Simulation summary

Crystal & Symmetry & System & Functional & Calculated minimum direct band gap [eV] & measured \\
\hline
Ga3AlAs2P2 & Cmm2 & - & DFT-LDA & 1.126 & - \\
CuAgGa2S2Se2 & P1 & - & HSE06 hybrid DFT & 1.704 & - \\
Mg2CdZnSe4 & P-4m2 & (110) in-plane biaxial strain of +2%, no out-of-plane cell relaxation & r²SCANh & 2.582 & - \\
LaScIn2O6 & R-3 & - & optPBE-vdW & 2.729 & - \\
Pb3SeTe2 & Immm & +2% equibiaxial strain in (001) & BEEF-vdW & 0.796 & - \\
K2HgSe & Fm-3m & - & HSE06 hybrid DFT & 2.435 & - \\
GaAlAsBi & P3m1 & - & revM06 & 1.137 & - \\
ilmenite-type MgGeO3 & R-3 & +3% biaxial strain in the (10-10) plane & ωB97X & 10.73 & unstrained MgGeO3 (Pbca): optical gap 5.68 eV (polycrystal, 295 K, diffuse reflectance) \\
AlBAs2 & P-4m2 & +0.5% biaxial strain in the (001) plane & HSE06 hybrid DFT & 1.460 & - \\
CsLiTeO4 & F-43m & - & HSE06 hybrid DFT & 4.856 & - \\
ordered Mg0.25Zn0.75O & Cmmm & uniaxial [100] strain of -1.6% & HSE06 hybrid DFT & 3.202 & Mg0.25Zn0.75O (alloy, P63mc): band gap 3.83 eV (film, optical absorption) \\
CdZn3S3Te & P3m1 & under 0.5 GPa & HSE06 hybrid DFT & 1.139 & - \\
LaLu3N2Se2F2 & Cm & -1% equibiaxial strain in (010) & DD-r²SCANH+SOC & 3.365 & - \\
Ba2SrMgS4 & P2/m & - & GGA-PBEsol & 1.990 & - \\
Ga2S2Se & Imm2 & - & r²SCANh & 1.861 & - \\
Mg4CdO5 & C2/m & on the lattice of Mg4ZnO5 & HSE06 hybrid DFT & 5.485 & - \\
cotunnite-type PbBr2 & Pnma & at 2 GPa & DFT-LDA & 3.005 & PbBr2 (Pnma) at ambient pressure: band gap 4.23 eV (from exciton spectrum) \\
As4Se3Te3 & Cm & - & M06-HF & 4.284 & - \\
barium monoxide & P6_3/mmc & under 2 GPa & GGA-PBEsol & 2.180 & BaO (NaCl type, Fm-3m) at ambient pressure: smallest direct gap 3.98 eV (single crystal, 2 K, direct gap at X point) \\
Ca2CdZnSe2S2 & C2 & - & r²SCAN-L & 2.157 & - \\
Li2In2Se3Te & C2 & - & HISS & 2.700 & - \\
Sr2PtH4 & I4/mmm & - & mBEEF & 1.416 & - \\
InGa4As5 & Imm2 & - & HSE06 hybrid DFT & 1.018 & Ga0.8In0.2As (alloy, F-43m): band gap 1.13 eV (film, 300 K, direct; epitaxial single crystal on (100) GaAs, n = 1e17-1e18 cm-3, electroreflectance) \\
LiZrAsO5 & C2/c & - & r²SCAN0+SOC & 6.922 & - \\